Computed values

crystal; symmetry; system; theory; remark; result; experiment
Hf2FeCo2IrAl2; P-4m2; -; r²SCAN + spin-orbit coupling; -; "orbital magnetic moment of iron with spins along [1 −1 0] 0.017 Bohr magnetons; orbital magnetic moment of iridium with spins along [1 −1 0] 0.012 Bohr magnetons; orbital contribution to the Fe magnetic moment with spins oriented along the c axis 0.014 Bohr magnetons; orbital contribution to the Ir magnetic moment with spins oriented along the c axis 0.011 Bohr magnetons"; -
ZrCuCsSe3; Cmcm; -; r²SCAN + spin-orbit coupling; The undoped crystal's own electrons and holes change the coefficient by 10 μV/K or more up to 10¹⁹ per cm³ at 600 K and up to 10¹⁹ at 900 K, and the second set's often at heavier doping and lower temperature too. Those values hang on the gap, and on giving electrons and holes the same relaxation time. r2SCAN usually makes a gap too narrow. HSE06 gives these bands a gap of 0.95 eV; "a-axis Seebeck coefficient αa (undoped, T = 300 K) -7 μV K⁻¹; a-axis Seebeck coefficient αa (undoped, T = 600 K) -57 μV K⁻¹; intrinsic b-axis thermopower at 600 K 5 μV K⁻¹; intrinsic b-axis thermopower at 900 K -4 μV K⁻¹"; -
SnAuTi4N2; P-6m2; 197Au Mössbauer spectroscopy; DFT-r2SCAN; -; "gold quadrupole splitting Δ -3.63 mm/s; electric field gradient (EFG) Vzz at gold nuclei -34.2 ×10²¹ V/m²; EFG asymmetry parameter η at the Au site 0.00"; -
AlSr3HO4; I4/mcm; electron transport; HSE06 + spin-orbit coupling; -; "Seebeck coefficient at 600 K and a carrier concentration of 1e+18 cm⁻³ -765 μV K⁻¹; Seebeck coefficient at 600 K and a carrier concentration of 1e+19 cm⁻³ -567 μV K⁻¹; Seebeck coefficient at 600 K and a carrier concentration of 1e+20 cm⁻³ -369 μV K⁻¹; Seebeck coefficient at 600 K and a carrier concentration of 1e+21 cm⁻³ -176 μV K⁻¹"; -
Ag2MgGeO4; I-4; Al on Ge's site, in equilibrium with the phases into which the crystal would decompose; r²SCAN with HSE06 band edges; -; "ΔEf(q = 0) with the Fermi energy at the VBM 1.48 eV; ΔEf(q = -1) with the Fermi energy at the VBM 2.67 eV"; -
zinc-blende GeSi; F-43m; interstitial Al; DFT-HSE06; further charges may be stable; "trap level Et − Ev (0/+1) 1.08 eV; trap depth Ec − Et (0/+1) 0.02 eV"; -
Sr2Pd3P3; Immm; holes; r²SCAN + spin-orbit coupling; The undoped crystal's own electrons and holes change the coefficient by 10 μV/K or more up to 10²¹ per cm³ at 300 K, up to 10²¹ at 600 K and up to 10²¹ at 900 K, and the second set's often at heavier doping and lower temperature too. Those values, of which some even have their sign reversed, hang on the overlap, and on giving electrons and holes the same relaxation time. r2SCAN can close a real gap; Seebeck coefficient at 900 K and a carrier concentration of 1e+21 cm⁻³ -3 μV K⁻¹; -
Ni9VMg2; P4/mmm; -; r²SCAN + spin-orbit coupling; -; "magnetic anisotropy constant K 0.082 MJ/m³; MCA energy 0.017 meV per magnetic atom"; -
barium trimolybdate (BaMo3O10); P21/c; barium self-interstitial (Ba_i), in the growth that favours it most; r²SCAN with HSE06 band edges; further charges may be stable; "ΔEf(q = +2) with the Fermi energy at the VBM -1.80 eV; ΔEf(q = +1) with the Fermi energy at the VBM 0.95 eV"; -
HfMnAl; Imma; -; r²SCAN + spin-orbit coupling; -; "orbital moment μL of Mn for spins parallel to [0 1 −0.53] -0.015 Bohr magnetons; orbital moment μL of Mn for spins parallel to [0 1 0.96] -0.025 Bohr magnetons"; -
AlAuTe2; P42/m; aluminum-on-tellurium antisite defect (Al_Te), in the growth that favours it most; r²SCAN+rVV10 with HSE06 band edges; "further charges may be stable; From another starting structure this defect rearranged the whole cell, so a lower form exists, its energies are upper limits, and its levels may be wrong"; ΔEf(q = +2) with the Fermi energy at the VBM 0.98 eV; -
trigonal SiO2 (01-11) with a TiSi2 (111) [Fddd] overlayer; -; -; r²SCAN+rVV10; -; interface dipole potential -0.55 eV; -
Nb0.9Si0.1O2.45 on MoSe2 monolayer; -; -; r²SCAN with hybrid band edges; "a learned potential made the glass; this method failed its lab check"; ΔEc (Nb0.9Si0.1O2.45 minus MoSe2) -0.124 eV; -
marcasite-type ruthenium diantimonide; -; on the r2SCAN structure; G0W0 from r²SCAN, plus r²SCAN's shift by spin-orbit coupling; -; calculated electronic band gap 0.41 eV; band gap 0.29 eV (marcasite, single crystal, electrical resistivity)
wurtzite zinc oxide; -; arsenic-for-oxygen substitution (As_O), in the growth that favours it most; r²SCAN with HSE06 band edges; -; "ΔEf(q = +3) with the Fermi energy at the VBM -0.66 eV; ΔEf(q = +2) with the Fermi energy at the VBM 0.45 eV"; -
HgTlAsS3; Cmce; electron transport; r²SCAN + spin-orbit coupling; -; Seebeck coefficient at 600 K and a carrier concentration of 1e+21 cm⁻³ -89 μV K⁻¹; -
PdPt2Sn4; R-3m; -; DFT-r2SCAN; -; "electric field gradient (EFG) Vzz at platinum nuclei -7.32 ×10²¹ V/m²; EFG asymmetry parameter η at the Pt site 0.00"; -
C14 Al2Hf; -; -; HSE06 + spin-orbit coupling; -; "a-axis Seebeck coefficient αa (undoped, T = 300 K) -18 μV K⁻¹; a-axis Seebeck coefficient αa (undoped, T = 600 K) -3 μV K⁻¹; a-axis Seebeck coefficient αa (undoped, T = 900 K) -1 μV K⁻¹; Sc (undoped, 600 K) -1 μV K⁻¹; Sc (undoped, 900 K) -6 μV K⁻¹"; -
InAu2U; Fm-3m; -; DFT-PBEsol; -; "plasma frequency per spin channel 1.5 eV; density of states at the Fermi level per spin 0.94 per eV per atom; λep in each spin channel 0.27; λtr (each spin) 0.34"; -
interface between TiIr and In2AsP (001); -; -; r²SCAN with HSE06 band edges; this method failed its lab check; electron barrier height -0.23 eV; -
IrLaSb; I41md; -; r²SCAN+rVV10; -; "electric field gradient (EFG) Vzz at iridium nuclei 35.6 ×10²¹ V/m²; EFG asymmetry parameter η at the Ir site 0.35"; -
La2NiIr3; R-3m; -; DFT-r2SCAN; -; "electric field gradient (EFG) Vzz at iridium nuclei -28.1 ×10²¹ V/m²; EFG asymmetry parameter η at the Ir site 0.44; unsigned quadrupole coupling constant (QCC) of Ir 554 MHz; highest NQR transition frequency for Ir 286 MHz"; -
OsHgAc2O8; C2/m; -; DFT-r2SCAN; -; "electric field gradient (EFG) Vzz at osmium nuclei 7.43 ×10²¹ V/m²; EFG asymmetry parameter η at the Os site 0.25; unsigned quadrupole coupling constant (QCC) of Os 154 MHz; highest NQR transition frequency for Os 78.0 MHz"; -
Ba4PdN; C2/m; -; r²SCAN+rVV10; -; density of states at the Fermi level 0.46 per eV per atom; -